{"formula": "HfWTiN3", "sg": "P-3m1", "xc": "DFT-HSE06", "calculated VBM–CBM gap [eV]": 0.00}
{"formula": "trigonal Hf₂S₄Se₂Ti", "sg": "P3m1", "xc": "HSE06+D3(BJ)", "ΔHf [eV per atom]": -1.66}
{"formula": "NbTa2Mo", "sg": "F-43m", "xc": "PET-OMAD-S (machine-learned potential)", "volume [Å3/atom]": 16.9}
{"formula": "tetragonal AuBaMg₂Pt", "sg": "I4mm", "xc": "DFT-HSE06", "ΔHf [eV per atom]": -0.71}
{"formula": "orthorhombic AsCdP", "sg": "I2₁2₁2₁", "xc": "DFT-r2SCAN", "unit-cell parameter a [Å]": 4.597, "lattice parameter b [Å]": 7.626, "lattice parameter c [Å]": 8.169, "crystal density [g/cm3]": 5.064, "mean nearest-neighbor separation [Å]": 2.426}
{"formula": "Na2Li2TiO4", "sg": "C2/m", "xc": "DFT-r2SCAN", "remark": "doubtful", "electron effective mass [m_e]": 1.88}
{"formula": "orthorhombic Al₃CuNi₂", "sg": "Imma", "xc": "SevenNet-0 (machine-learned potential)", "vt (polycrystal) [km/s]": 2.835, "Debye temperature ΘD from the average sound velocity [K]": 388.7}
{"formula": "Sr2Hf2ZrO8", "sg": "C2/m", "xc": "rVV10", "hole effective mass (harmonic mean over directions) [m_e]": 2.403}
{"formula": "TiVGeSi3", "sg": "C2", "xc": "DFT-PBEsol", "volume [Å3/atom]": 13.5}
{"formula": "orthorhombic BiK₂PbSb", "sg": "Ima2", "xc": "rev-vdW-DF2", "volume [Å3/atom]": 43.3}
{"formula": "orthorhombic O₂Ti₃VZr₂", "sg": "Imm2", "xc": "r²SCAN+D3(BJ)+SOC", "density of electronic states g(E) within roughly 0.2 eV on either side of the Fermi level [states/eV per atom]": 0.584}
{"formula": "monoclinic MoS₅SeTi₂", "sg": "Cm", "xc": "DFT-r2SCAN", "remark": "doubtful: it includes the strain energy of another functional's geometry", "ΔHf [eV per atom]": -1.15}
{"formula": "monoclinic C₂FeN₂S₂", "sg": "C2/m", "xc": "rVV10", "remark": "not the ground state", "density of electronic states g(E) within roughly 0.2 eV on either side of the Fermi level [states/eV per atom]": 0.407, "DOS spin polarization near EF [%]": -93.24, "maximum local spin moment [μ_B]": 3.235, "lab value": "ordered moment = 4.95 μB (for Fe, 10 K, neutron powder diffraction)"}
{"formula": "trigonal Al₂C₂MoTa₃", "sg": "P3m1", "xc": "TM", "remark": "doubtful: it includes the strain energy of another functional's geometry", "ΔHf [eV per atom]": -0.49}
{"formula": "BaPt2Cu2", "sg": "I4/mmm", "xc": "DFT-r2SCAN", "ΔHf [eV per atom]": -0.35}
{"formula": "orthorhombic Cd₂MgS₃", "sg": "Immm", "case": "sheared by +4.5% between the [010] and [001] axes", "xc": "PET-OMat-S (machine-learned potential)", "E_strained − E_unstrained [meV atom⁻¹]": 4.595, "shear component of the stress tensor [GPa]": 1.666}
{"formula": "tetragonal AgCuSc₂", "sg": "P4/mmm", "xc": "DFT (LDA)", "calculated VBM–CBM gap [eV]": 0.00}
{"formula": "tetragonal CaPt₂SnZr", "sg": "I4̄m2", "xc": "DFT-r2SCAN", "min. optical phonon freq. at Γ (imag. as negative) [1/cm]": 78.76}
{"formula": "tetragonal Ag₂MgSe₄Si", "sg": "I4̄2m", "xc": "N12-SX", "calculated direct gap Eg,dir [eV]": 1.907}
{"formula": "tetragonal AlB₂N₃", "sg": "I4̄m2", "case": "+1% equibiaxial strain in (001)", "xc": "DFT-r2SCAN", "volume [Å3/atom]": 7.4}
{"formula": "trigonal Ga₂Na₂STe₃", "sg": "P3m1", "xc": "r²SCAN+D3(BJ)", "min. optical phonon freq. at Γ (imag. as negative) [1/cm]": -43.08}
{"formula": "monoclinic Cu₂GaInO₄", "sg": "P2/m", "xc": "DFT-PBEsol", "remark": "doubtful", "average ε∞": 5.804, "mean phonon thermal conductivity κph at a temperature of 300 K [W m-1 K-1]": 14.16, "average κL at 300 K (isotopically pure) [W m-1 K-1]": 14.35, "n∞ (orientational average)": 2.409}
{"formula": "rhombohedral Al₃Sc₂Zn", "sg": "R3̄m", "xc": "DFT-HSE06", "ΔHf [eV per atom]": -0.50}
{"formula": "rhombohedral SiP (silicon monophosphide)", "sg": "R3̄m", "case": "+1% equibiaxial strain in (0001)", "xc": "r²SCAN+D3(BJ)", "E_strained − E_unstrained [meV atom⁻¹]": 2.663, "direction-averaged in-plane stress σip (positive for tension) [GPa]": 2.113}